dolomite-type SrSnB<sub>2</sub>O<sub>6</sub> (R-3, #148) was studied in Boltzmann equation in r2SCAN, where its off-diagonal share of the lattice thermal conductivity at 300 K from r2SCAN Boltzmann transport equals 3.07 %, its ratio of maximum to minimum directional lattice thermal conductivity at 300 K from the Boltzmann transport equation with the r2SCAN functional equals 1.68, its minimum over directions of the r2SCAN lattice thermal conductivity (LTC) at 300 K equals 5.23 W/(m K), its r2SCAN Boltzmann-equation mean phonon linewidth relative to frequency at 300 K equals 1.41 % and its r2SCAN BTE lattice thermal conductivity at 300 K, averaged over x, y and z equals 7.60 W/(m K).

Within Boltzmann equation in r2SCAN, ilmenite CdTiO3 (R-3) is found to have an off-diagonal share of the lattice thermal conductivity at 300 K from r2SCAN Boltzmann transport of 6.77 %, a ratio of maximum to minimum directional lattice thermal conductivity at 300 K from the Boltzmann transport equation with the r2SCAN functional of 1.16, a smallest eigenvalue of the κ<sub>L</sub> tensor at 300 K (r2SCAN-BTE) of 5.57 W/(m K), a r2SCAN Boltzmann-equation mean phonon linewidth relative to frequency at 300 K of 2.88 % and an average κ<sub>L</sub> (r2SCAN, 300 K) of 6.2 W/(m K).

hafnium trisulfide (P2<sub>1</sub>/m, #11) was studied in Boltzmann equation in r2SCAN+rVV10, where its off-diagonal share of the lattice thermal conductivity at 300 K from r2SCAN Boltzmann transport equals 0.75 %, its ratio of maximum to minimum directional lattice thermal conductivity at 300 K from the Boltzmann transport equation with the r2SCAN functional equals 14.95, its smallest eigenvalue of the κ<sub>L</sub> tensor at 300 K (r2SCAN-BTE) equals 1.63 W/(m K), its r2SCAN Boltzmann-equation mean phonon linewidth relative to frequency at 300 K equals 1.27 % and its mean phonon thermal conductivity κ<sub>ph</sub> at 300 K calculated using r2SCAN with van der Waals corrections equals 12.4 W/(m K).

chalcopyrite CdSnP2 (I-42d) was studied in Boltzmann equation in r2SCAN+rVV10, where its off-diagonal share of the lattice thermal conductivity at 300 K from r2SCAN Boltzmann transport equals 1.00 %, its ratio of maximum to minimum directional lattice thermal conductivity at 300 K from the Boltzmann transport equation with the r2SCAN functional equals 1.02, its smallest eigenvalue of the κ<sub>L</sub> tensor at 300 K (r2SCAN-BTE) equals 16.57 W/(m K), its mode-averaged phonon linewidth normalized by frequency at 300 K in r2SCAN with van der Waals corrections equals 0.5 % and its r2SCAN BTE lattice thermal conductivity at 300 K, averaged over x, y and z equals 16.69 W/(m K). When it is measured, the thermal conductivity is 14 W/(m K) (chalcopyrite, 300 K).

antifluorite Mg2Ge (Fm-3m) was studied in Boltzmann equation in r2SCAN, where its off-diagonal share of the lattice thermal conductivity at 300 K from r2SCAN Boltzmann transport equals 2.10 %, its ratio of maximum to minimum directional lattice thermal conductivity at 300 K from the Boltzmann transport equation with the r2SCAN functional equals 1.00, its smallest eigenvalue of the κ<sub>L</sub> tensor at 300 K (r2SCAN-BTE) equals 10.15 W/(m K), its r2SCAN Boltzmann-equation mean phonon linewidth relative to frequency at 300 K equals 1.13 %, its r2SCAN BTE lattice thermal conductivity at 300 K, averaged over x, y and z equals 10.15 W/(m K) and its r2SCAN orientationally averaged lattice thermal conductivity κ<sub>lat</sub> for 50 nm grains at 300 K equals 6.4 W/(m K). Measurements on Mg2Ge (Fm-3m) find a thermal conductivity of 6.6 W/(m K) (300 K).

Within Boltzmann equation in r2SCAN, NaGe<sub>3</sub>P<sub>3</sub> (Pmc2<sub>1</sub>, #26) is found to have an off-diagonal share of the lattice thermal conductivity at 300 K from r2SCAN Boltzmann transport of 2.41 %, a κ<sub>L</sub>,max/κ<sub>L</sub>,min (r2SCAN, 300 K) of 12.55, a minimum over directions of the r2SCAN lattice thermal conductivity (LTC) at 300 K of 0.80 W/(m K), a mean relative phonon linewidth at 300 K (r2SCAN) of 1.1 % and a r2SCAN BTE lattice thermal conductivity at 300 K, averaged over x, y and z of 4.30 W/(m K).

InCdSbSe (R3m, #160) was studied in Boltzmann equation in r2SCAN+rVV10, where its off-diagonal share of the lattice thermal conductivity at 300 K from r2SCAN Boltzmann transport equals 1.29 %, its ratio of maximum to minimum directional lattice thermal conductivity at 300 K from the Boltzmann transport equation with the r2SCAN functional equals 1.07, its smallest eigenvalue of the κ<sub>L</sub> tensor at 300 K (r2SCAN-BTE) equals 5.63 W/(m K), its r2SCAN Boltzmann-equation mean phonon linewidth relative to frequency at 300 K equals 2.30 % and its mean phonon thermal conductivity κ<sub>ph</sub> at 300 K calculated using r2SCAN with van der Waals corrections equals 5.88 W/(m K).

Within Boltzmann equation in r2SCAN, Sr<sub>3</sub>P<sub>14</sub> (P2<sub>1</sub>/c, #14) is found to have an off-diagonal share of the lattice thermal conductivity at 300 K from r2SCAN Boltzmann transport of 30.00 % and a r2SCAN Boltzmann-equation mean phonon linewidth relative to frequency at 300 K of 3.00 %.

Within Boltzmann equation in r2SCAN, TiMg<sub>4</sub>N<sub>4</sub> (P-1, #2) is found to have an off-diagonal share of the lattice thermal conductivity at 300 K from r2SCAN Boltzmann transport of 4.65 %, a ratio of maximum to minimum directional lattice thermal conductivity at 300 K from the Boltzmann transport equation with the r2SCAN functional of 1.23, a smallest eigenvalue of the κ<sub>L</sub> tensor at 300 K (r2SCAN-BTE) of 11.86 W/(m K), a r2SCAN Boltzmann-equation mean phonon linewidth relative to frequency at 300 K of 1.14 % and an average κ<sub>L</sub> (r2SCAN, 300 K) of 12.94 W/(m K).

ordered Ba<sub>0.25</sub>Sr<sub>0.75</sub>O (Pm-3m, #221) was studied in Boltzmann equation in r2SCAN, where its off-diagonal share of the lattice thermal conductivity at 300 K from r2SCAN Boltzmann transport equals 8.00 %, its ratio of maximum to minimum directional lattice thermal conductivity at 300 K from the Boltzmann transport equation with the r2SCAN functional equals 1.00, its smallest eigenvalue of the κ<sub>L</sub> tensor at 300 K (r2SCAN-BTE) equals 4.03 W/(m K), its r2SCAN Boltzmann-equation mean phonon linewidth relative to frequency at 300 K equals 5.80 %, its r2SCAN BTE lattice thermal conductivity at 300 K, averaged over x, y and z equals 4.03 W/(m K) and its r2SCAN orientationally averaged lattice thermal conductivity κ<sub>lat</sub> for 20 nm grains at 300 K equals 2 W/(m K).

Within Boltzmann equation in r2SCAN, ZnAl2GeN4 (I-42m) is found to have an off-diagonal share of the lattice thermal conductivity at 300 K from r2SCAN Boltzmann transport of 0.00 %, a ratio of maximum to minimum directional lattice thermal conductivity at 300 K from the Boltzmann transport equation with the r2SCAN functional of 1.11, a minimum over directions of the r2SCAN lattice thermal conductivity (LTC) at 300 K of 74.0 W/(m K), a r2SCAN Boltzmann-equation mean phonon linewidth relative to frequency at 300 K of 0.40 % and a r2SCAN BTE lattice thermal conductivity at 300 K, averaged over x, y and z of 79.11 W/(m K).

Within Boltzmann equation in r2SCAN+rVV10, MgSb<sub>2</sub>Te<sub>4</sub> (R-3m, #166) is found to have an off-diagonal share of the lattice thermal conductivity at 300 K from r2SCAN Boltzmann transport of 10.03 % and a r2SCAN Boltzmann-equation mean phonon linewidth relative to frequency at 300 K of 3.79 %.